Computed values

| Crystal | Symmetry | Case | Method | Remark | Result | lab value |
|---|---|---|---|---|---|---|
| fluorite-type PtSn2 | - | Co atom occupying a Pt lattice site, 1/8 substitution | DFT-r2SCAN | doubtful | mean density of states in a window of roughly ±0.4 eV centred on EF 0.296 states/eV per atom | - |
| CoCNO2H5Cl2 | C2/c | neutral O vacancy, 48-atom supercell | DFT-HSE06 | - | M_tot per cell 10 μ_B; largest atomic spin magnetic moment 2.673 μ_B | - |
| InMnMoO6Sc | R3 | - | DFT-r2SCAN | - | ρ 5.696 g/cm3; mean distance to the closest neighbouring atom 2.065 Å; lattice constant a 5.375 Å; lattice constant c 14.22 Å; mean Sc–neighbor distance (6 nearest neighbors) 2.141 Å; mean In–neighbor distance (6 nearest neighbors) 2.195 Å | - |
| MoSTe | Imm2 | - | r²SCAN+rVV10 | - | lattice constant a 3.352 Å; b 27.82 Å; lattice constant c 5.760 Å; ρ 6.322 g/cm3; mean distance to the closest neighbouring atom 2.506 Å; mean spacing of neighbouring layers 6.955 Å | - |
| fcc Co | - | Cd substitutional, 1/27 substitution | DFT-r2SCAN | - | ΔE_sub 1.6 eV | - |
| HgK2Se4Sn | I-42m | - | DFT-r2SCAN | - | mean atomic volume 29 Å3/atom | volume = 28.27 Å³/atom (diffraction) |
| CsCu4S3 | P4/mmm | Cl atom occupying a S lattice site (8-fold site), 8.33% Cl-doped | DFT-r2SCAN | doubtful: the average over energy may be far from the value at the Fermi level itself, and can even change the other way | mean density of states in a window of roughly ±0.4 eV centred on EF 0.457 states/eV per atom | - |
| I3Zr | P-31m | neutral interstitial N atom, 24-atom supercell | r²SCAN+D3(BJ) | - | maximum host-atom displacement 1.472 Å | - |
| CaHgO2 | P63/mmc | (11-20) surface, 3.6 Å film | HISS | - | calculated minimum direct band gap 5.089 eV | - |
| Hf5Pt3 | I4/mcm | neutral Hf vacancy (4-fold site), 32-atom cell | mBEEF | - | mean density of states in a window of roughly ±0.4 eV centred on EF 0.993 states/eV per atom | - |
| Br3CuFr4 | Cmmm | - | DFT-HSE06 | - | mean atomic volume 53 Å3/atom | - |
| BiSb5Se9 | Cm | - | rev-vdW-DF2 | - | mean atomic volume 27 Å3/atom | - |
| Ca2Pt3Zn | R-3m | neutral Zn vacancy, 24-atom cell, from the pure elements | DFT (LDA) | doubtful: it includes the strain energy of another functional's geometry | defect formation enthalpy ΔHf 2.3 eV | - |
| NbRh5Zr6 | C2/m | - | optB88-vdW | - | mean density of states in a window of roughly ±0.4 eV centred on EF 0.781 states/eV per atom | - |
| B19 MoPt(110) surface | - | slab thickness = 8.1 Å | DFT-r2SCAN | - | E_surf 2.9 J/m² | - |
| Co2SiTi | - | (110)-oriented film, approx. thickness 8 Å, Ni instead of the outermost Co | HSEsol | doubtful | magnetic moment per atom 0.3 μ_B/atom | - |